{"formula": "GaScO3", "sg": "Pm-3m", "xc": "MACE-MPA-0+D3(BJ) (machine-learned potential)", "bulk elastic modulus [GPa]": 200}
{"formula": "Ga4In3As7", "sg": "R3m", "xc": "PET-OMAD-S (machine-learned potential)", "bulk elastic modulus [GPa]": 58}
{"formula": "Nowotny–Juza ZnLiAs", "xc": "PBE+D3(BJ)", "bulk elastic modulus [GPa]": 61}
{"formula": "ScH2F", "sg": "P4/mmm", "xc": "PW91", "bulk elastic modulus [GPa]": 57}
{"formula": "MgCl2", "sg": "P-4m2", "xc": "DFT (LDA)", "bulk elastic modulus [GPa]": 19}
{"formula": "L12 Pt3Ga", "sg": "Pm-3m", "xc": "CHGNet 0.3.0 (machine-learned potential)", "bulk elastic modulus [GPa]": 210}
{"formula": "zinc-blende CdSe", "sg": "F-43m", "xc": "DFT-PBE", "bulk elastic modulus [GPa]": 45, "experiment": "CdSe (wurtzite, P63mc): bulk modulus 53 GPa"}
{"formula": "rock-salt GaN", "sg": "Fm-3m", "xc": "PET-OMat-S (machine-learned potential)", "bulk elastic modulus [GPa]": 209, "experiment": "bulk modulus 208 GPa (NaCl type, high-pressure phase, equation-of-state fit, high-pressure X-ray diffraction)"}
{"formula": "MoTa2Si6", "sg": "I4/mmm", "xc": "MACE-MPA-0 (machine-learned potential)", "bulk elastic modulus [GPa]": 210}
{"formula": "B1 InN", "case": "on the lattice of ScN", "xc": "DFT-PBE", "bulk elastic modulus [GPa]": 282, "experiment": "unstrained InN (rocksalt, Fm-3m): bulk modulus 170 GPa"}
{"formula": "ordered Hf0.75Zr0.25N", "sg": "Pm-3m", "xc": "revPBE", "bulk elastic modulus [GPa]": 257}
{"formula": "NbVK2O6", "sg": "P4/mmm", "xc": "SevenNet-0 (machine-learned potential)", "bulk elastic modulus [GPa]": 172}